Task: estimate the PET-OMat-S (machine-learned potential) result for anatase (titanium(IV) oxide) ((001) in-plane biaxial strain of -1%) (remark: without LO-TO splitting).
Answer: maximum zone-center phonon frequency (no LO-TO splitting) 627 cm^-1
As measured, unstrained TiO2 (anatase, I41/amd) has a highest zone-centre phonon of 639 cm⁻¹ (powder, Raman).

Q: What does Tersoff (force field) give for Ge3Si (space group R3m) (+2.4% shear strain between [0001] and [11-20]) (remark: without LO-TO splitting)?
A: The maximum zone-center phonon frequency (no LO-TO splitting) is 432 cm^-1.

Task: estimate the GFN1-xTB (tight binding) result for elemental tin (space group P6_3/mmc) (remark: without LO-TO splitting).
Answer: maximum zone-center phonon frequency (no LO-TO splitting) 220 cm^-1
In experiments on Sn (β-Sn, I41/amd), the highest zone-centre phonon is 126.6 cm⁻¹ (Γ5 mode, zero-pressure value of fit to pressure data, Raman spectroscopy).

Task: estimate the LDA result for a two-dimensional structure of indium sesquitelluride (remark: without LO-TO splitting).
Answer: maximum zone-center phonon frequency (no LO-TO splitting) 150 cm^-1

Task: estimate the r²SCAN result for cubic rhenium(VI) oxide (remark: without LO-TO splitting).
Answer: maximum zone-center phonon frequency (no LO-TO splitting) 693 cm^-1

Q: What does rev-vdW-DF2 give for Ga4C (gallium carbide) (space group P-43m) (remark: without LO-TO splitting)?
A: The maximum zone-center phonon frequency (no LO-TO splitting) is 436 cm^-1.

Q: What does GGA-PBEsol give for NaLi2F3 (space group Immm) (at 6 GPa) (remark: without LO-TO splitting)?
A: The maximum zone-center phonon frequency (no LO-TO splitting) is 477 cm^-1.

Q: What does GFN1-xTB (tight binding) give for CuPt-ordered GaP0.5As0.5 (space group R3m) (remark: without LO-TO splitting)?
A: The maximum zone-center phonon frequency (no LO-TO splitting) is 304 cm^-1.

Task: estimate the GGA-PBE result for Sr2AlBiO6 (strontium aluminum bismuth oxide) (space group Fm-3m) (with the lattice vectors of Sr2AlTaO6) (remark: without LO-TO splitting).
Answer: maximum zone-center phonon frequency (no LO-TO splitting) 815 cm^-1

Q: What does GGA-PBEsol give for indium monoarsenide (uniaxial strain ∥ [111]: -1.5%) (remark: without LO-TO splitting)?
A: The maximum zone-center phonon frequency (no LO-TO splitting) is 213 cm^-1.
When unstrained InAs (F-43m) is measured, the highest zone-centre phonon is 214.8 cm⁻¹.

Task: estimate the MACE-MPA-0+D3(BJ) (machine-learned potential) result for ordered In0.5Ga0.5S (space group R3m) (remark: without LO-TO splitting).
Answer: maximum zone-center phonon frequency (no LO-TO splitting) 324 cm^-1

Q: What does SevenNet-0 (machine-learned potential) give for ordered Hf0.5Zr0.5N (space group P4/mmm) (pressure: 3 GPa) (remark: without LO-TO splitting)?
A: The maximum zone-center phonon frequency (no LO-TO splitting) is 378 cm^-1.